DFT results

Within PBE0@PBE, Ga4TeSe2S (space group No. 156) (P3m1 chemical order, 12% hetero-pairs) is found to have a calculated energy band gap of 1.68 eV. Within HSE06, ordered Al0.5Ga0.5N (space group No. 156) is found to have a calculated energy band gap of 4.23 eV. Within GW (G₀W₀@PBE), CsAu3Se2 (space group No. 164) ((10-10) plane strained biaxially by -2.25%, remaining dimensions unchanged) is found to have a calculated energy band gap of 1.70 eV. lead(II) titanate (space group No. 99) ((001) plane strained biaxially by +3.6%, remaining dimensions unchanged) was studied in HSEsol, where its calculated energy band gap equals 2.83 eV. Within revTPSS, a 2D form of GaSbS3 is found to have a calculated energy band gap of 1.32 eV. Within PBE+SOC, ordered Ga0.5Al0.5 (space group No. 65) is found to have a calculated energy band gap of 0.00 eV. ordered Pt3Ga0.5Al0.5 (space group No. 123) (at p = 1.5 GPa) was studied in PW91, where its calculated energy band gap equals 0.00 eV. In experiments on unstrained CdS (sphalerite, F-43m), the band gap is 2.4 eV. cadmium monosulfide (space group No. 216) (constrained to the CdSe lattice) was studied in HSE06@PBE, where its calculated energy band gap equals 1.69 eV. In experiments on AgCl (Fm-3m), the band gap is 3.25 eV. chlorargyrite (silver monochloride) was studied in PBE0@PBE, where its calculated energy band gap equals 3.12 eV. Within PBE0, SiSn (space group Imm2) is found to have a calculated energy band gap of 0.93 eV. As measured, ZnO (hexagonal, P63mc) has a band gap of 3.3 eV. body-centered tetragonal zinc monoxide was studied in LDA, where its calculated energy band gap equals 0.68 eV. Within r2SCAN+SOC, In4N2PSb (space group No. 8) ((001) plane strained biaxially by +2%) is found to have a calculated energy band gap of 0.00 eV. GeSi3O8 (space group P2/m) (-3.6% uniaxial strain along [100]) was studied in PBE0, where its calculated energy band gap equals 6.40 eV. Within HSE06, Ti3SiO8 (space group No. 12) (constrained to the Sn3SiO8 lattice) is found to have a calculated energy band gap of 2.74 eV. Within PBE+U, ordered Hf0.5Zr0.5O2 (space group No. 51) is found to have a calculated energy band gap of 4.13 eV. TiSnS2Se2 (space group P3m1) (-3% biaxial strain in the (0001) plane) was studied in PBE0 (remark: doubtful: the step to a band edge, which was taken from another method's bands, may not hold here), where its calculated energy band gap equals 1.00 eV.